DFT results

Calculations on the (111) surface of NiTi2 in Fm-3m (16.9 Å film) with PBEsol yield a calculated band gap of 0.00 eV. Calculations on germanium replacing aluminum in AlCsO₂ in Fd3̄m, cubic (1 in every 8 substituted) with BLYP (remark: doubtful: it includes the strain energy of another functional's geometry) yield a substitution energy of 6.86 eV. With r2SCAN+D3(BJ), we obtain for MoSeTe in Pnma, orthorhombic a lattice constant a of 13.88 Å, a lattice constant b of 3.414 Å, a lattice constant c of 5.897 Å, a density of 7.192 g/cm³, a mean distance to the nearest neighbour of 2.589 Å and a mean spacing of the layers of 6.940 Å. Calculations on the (110) surface of vacancy-ordered double perovskite PbCs₂Cl₆ (d_slab = 15.3 Å) with MACE-MPA-0 (machine-learned potential) yield a surface energy of 0.06 J/m2. With LDA, we obtain for the (100) surface of MoWTa in Fmm2, orthorhombic (d_slab = 6.3 Å) a density of states within about 0.2 eV of the Fermi level of 1.329 states/eV per atom. Calculations on Fe₃PtNi₂ in C2/m, monoclinic with PBE yield a density of states within about 0.4 eV of the Fermi level of 0.994 states/eV per atom, a spin polarisation near the Fermi level of -53.68 %, a largest spin moment on one atom of 2.716 μB and an energy of mixing from NiFe and PtFe in the R-3m structure of -20.46 meV/atom. With PBEsol, we obtain for Y2Mn2O7 in Fd-3m a largest spin moment on one atom of 2.483 μB. Calculations on zinc replacing gallium in Ga₂S₂Te in I4₁md, tetragonal (x_Zn = 6.25%) with PBEsol+D3(BJ) (remark: doubtful: the moment doesn't fit the electron count, so bands are partly filled on this k-mesh) yield a net spin moment of the cell of 0.506 μB and a largest spin moment on one atom of 0.247 μB. With PBEsol, we obtain for the (101̄0) surface of wurtzite BP (d_slab = 11.0 Å) a mean distance to the nearest neighbour of 1.913 Å, a distance between the film's outermost nuclei of 9.199 Å and a shortest distance between two atoms of 1.826 Å. Measurements on BN (cubic, F-43m) find an electron affinity of -0.3 eV. With LDA, we obtain for a 2D sheet of BN in P6̄m2, hexagonal (1 monolayer) an electron affinity of 1.48 eV. Calculations on C substituting for N (site 5 of 8) in Si5GeN8 in Pm (1 in 16) with PBE+D3 yield a net spin moment of the cell of 1 μB and a largest spin moment on one atom of 0.801 μB. Calculations on a 2D sheet of GeSb₂STe₃ in R3m, rhombohedral (1 monolayer) with LAK (remark: doubtful) yield an electron affinity of 4.29 eV. Calculations on molybdenum replacing niobium (site 2 of 4) in ordered NbAs₀.₅P₀.₅ in P1, triclinic (1 in every 12 substituted) with PBEsol yield a substitution energy of 0.86 eV. With PBEsol, we obtain for palladium replacing rhodium in CuAl2-type RhZr₂ (1 in every 8 substituted) a substitution energy of 0.22 eV. In experiments on WS2 (P63/mmc), the band gap is 1.35 eV (2H, single crystal, 300 K, indirect, optical absorption). Calculations on WS2 in P63/mmc with HSE06@PBE yield a calculated widest gap near the Fermi level of 1.385 eV and a calculated gap between filled and empty levels of 1.385 eV. Calculations on In₃AlP₃As in Amm2, orthorhombic with PBEsol yield a formation energy of -0.27 eV/atom. With r2SCAN, we obtain for a neutral silicon vacancy (site 7 of 15) in ordered Ge₀.₀₆₂₅Si₀.₉₃₇₅ in Cm, monoclinic (simulation box of 48 atoms) (remark: doubtful: the moment doesn't fit the electron count, so bands are partly filled on this k-mesh) a net spin moment of the cell of 1 μB and a largest spin moment on one atom of 0.215 μB. Calculations on the (001) surface of rutile-type CrO₂ (d_slab = 5.8 Å) with PBEsol yield an ionization potential of 6.16 eV. As measured, CuAgS (room-temperature orthorhombic (beta), Cmc21) has a band gap of 0.9 eV (optical diffuse reflectance). With PBEsol, we obtain for CuAgS in Pnma, orthorhombic a calculated band gap of 0.32 eV. Calculations on the (111) surface of AgTi₃ in Pm3̄m, cubic (d_slab = 7.0 Å) with PBEsol yield a work function of 4.29 eV. Experimentally, Fe2TeO6 (P42/mnm) has an ordered moment of 4.35 μB (for Fe, roughly, at 3 K, by neutron diffraction, on a polycrystal). Calculations on Fe₂TeO₆ in P4₂/mnm, tetragonal with PBEsol yield a density of states within about 0.4 eV of the Fermi level of 0.469 states/eV per atom, a spin polarisation near the Fermi level of -49.52 % and a largest spin moment on one atom of 1.054 μB. Calculations on the (11-20) surface of HfZrN2 in P-6m2 (6.2 Å film) with LDA yield a surface energy of 3.01 J/m2. With PBE, we obtain for the (101̄0) surface of Hf₂S in P6₃/mmc, hexagonal (d_slab = 11.7 Å) a work function of 3.93 eV. In the lab, NaBr (Fm-3m) shows a Poisson's ratio of 0.27 (single crystal, 300 K, isotropic average of handbook single-crystal elastic constants), a longitudinal speed of sound of 3.28 km/s (at 298 K), a transverse speed of sound of 1.89 km/s (at 298 K) and a Debye temperature of 225 K (from elastic constants at 4.2 K). Calculations on rock-salt NaBr in Fm-3m with vdW-DF-cx yield a Poisson's ratio (Hill average) of 0.254, a longitudinal speed of sound in a polycrystal of 3.407 km/s, a transverse speed of sound in a polycrystal of 1.957 km/s and an elastic Debye temperature of 215.7 K. Calculations on a neutral nitrogen vacancy (next to 3 Al and 3 In) in AlInScN₃ in P3m1, trigonal (24-atom supercell, elemental reference states) with PBE (remark: doubtful: it includes the strain energy of another functional's geometry) yield a formation energy of 2.36 eV. Calculations on the (010) surface of NiPdGe₂ in Pmc2₁, orthorhombic (d_slab = 12.0 Å) with optB88-vdW yield a work function of 4.33 eV. Calculations on PdSe₂ in Pa3̄, cubic with LDA yield a density of states within about 0.4 eV of the Fermi level of 0.564 states/eV per atom. Calculations on TiZrGeSi3 in C222 with PBE (remark: doubtful: it includes the strain energy of another functional's geometry) yield a formation energy of -0.49 eV/atom. With PBE, we obtain for Ni₃PdSi₄ in P2₁/m, monoclinic a formation energy of -0.49 eV/atom. Calculations on a neutral germanium vacancy (site 6 of 11) in Ge₁₁C in P3m1, trigonal (simulation box of 36 atoms) with r2SCAN yield a density of states within about 0.4 eV of the Fermi level of 0.228 states/eV per atom. Calculations on the (110) surface of zincblende BiGa (d_slab = 11.2 Å) with PET-OMAD-S (machine-learned potential) yield a surface energy of 0.35 J/m2. With PBEsol, we obtain for the (110) surface of SnIrO4 in I41md (6.9 Å film) a density of states within about 0.2 eV of the Fermi level of 0.429 states/eV per atom.